r2SCAN+rVV10 run on Rb3Li3CdCoMnSe6 [C2/m] finished: volume per atom = 25 Å³ per atom
DFT-r2SCAN run on ScNi4Si3 [Cm] finished: volume per atom = 12 Å³ per atom
DFT-r2SCAN run on Nb4Cr3Cu3 [P-3m1] finished: volume per atom = 15 Å³ per atom
DFT-r2SCAN run on CuGa2VN4 [P-3m1] finished: volume per atom = 11 Å³ per atom
DFT-r2SCAN run on ZrPdB [Cmmm] finished: volume per atom = 15 Å³ per atom
r2SCAN+U run on Gd2Ni2O5 [Cmcm] finished: volume per atom = 14 Å³ per atom
r2SCAN+U run on Cr2WO5 [C2/c] finished: volume per atom = 11 Å³ per atom
r2SCAN+U run on CuNb2F12 [P-1] finished: volume per atom = 14 Å³ per atom
DFT-r2SCAN run on Ti6MnGe [Pmma] finished: volume per atom = 16 Å³ per atom
vdW-DF-cx run on TaSe [R-3m] finished: volume per atom = 20 Å³ per atom
DFT-r2SCAN run on TaPt3 [P63/mmc], NSP calculation finished: volume per atom = 16 Å³ per atom [expt.: TaPt3 (Pmmn): volume 15.39 Å³/atom (diffraction)]
r2SCAN+rVV10 run on YZnAsO [R-3m] finished: volume per atom = 17 Å³ per atom